Calculations on MnGa in Pm-3m with MS-PBEl yield a magnetic moment of 1.67 μB/atom.
With r2SCAN, we obtain for zinc-blende ZnSe in F-43m (under 1 GPa pressure) a mean electronic relative permittivity of 6.390, a long-wavelength refractive index (mean over directions) of 2.528 and a birefringence (extraordinary less ordinary index) of 0.000. Measurements on ZnSe (F-43m) at ambient pressure find an electronic permittivity of 5.9 and a refractive index of 2.62.
Calculations on C49 ZrSi2 (-2% (001) biaxial strain) with HSE06 yield a lowest optical phonon at the zone centre (negative if imaginary) of 159.2 cm⁻¹.
With rVV10, we obtain for Ni5PTe2 in I4/mmm (remark: without LO-TO splitting) a highest zone-center phonon of 299 cm-1.
Calculations on ordered W0.375Mo0.625 in C2 with r2SCAN-L yield a density of states within about 0.2 eV of the Fermi level of 0.544 states/eV per atom.
With r2SCAN, we obtain for BaRh3B2 in P6/mmm a density of states within about 0.2 eV of the Fermi level of 0.289 states/eV per atom.
With r2SCAN, we obtain for MgBeHg2Te4 in I-42m a density of 6.258 g/cm³, a mean distance to the nearest neighbour of 2.605 Å, a lattice constant a of 6.352 Å, a lattice constant c of 12.43 Å and a mean distance from the Te site to its first shell of neighbours of 2.471 Å.
Calculations on rutile SnO2 in P42/mnm (+3% shear strain between [100] and [001]) with r2SCAN yield a calculated band gap of 1.72 eV. When unstrained SnO2 (rutile, P42/mnm) is measured, the band gap is 3.7 eV (0 K).